Computed values

formula & space group & functional & V/N [Å³/atom] & expt. \\
\hline
PbCo2(PO4)2(OH)2 & C2/m & r2SCAN+U & 10 & - \\
Bi$_4$O$_5$Se & Cmme & r2SCAN+rVV10 & 18 & - \\
Ni6MnO7 & R-3m & r2SCAN+U & 9 & - \\
LaIrPt intermetallic & P2$_1$3 & r2SCAN & 24 & - \\
YSiTe$_3$ & P2$_1$/c & r2SCAN & 31 & - \\
Ti6GaSn & P-3m1 & PBE & 17 & - \\
titanium gold hydride Ti$_2$AuH$_2$ & I4/mmm & rev-vdW-DF2 & 11 & - \\
PrMg$_5$Pt$_2$ intermetallic & Immm & PBEsol & 21 & - \\
radium yttrium bismuth oxide Ra$_2$YBiO$_6$ & Fm$\bar{3}$m & r2SCANh & 16 & - \\
Cu2TaS4 & I-42m & r2SCAN+rVV10 & 21 & - \\
neodymium antimonide Nd$_2$Sb & I4/mmm & PBE & 31 & volume 29.85 Å³/atom (298 K, diffraction) \\
cesium rhenium telluride CsRe$_3$Te$_3$ & P6$_3$/m & r2SCAN+rVV10 & 28 & - \\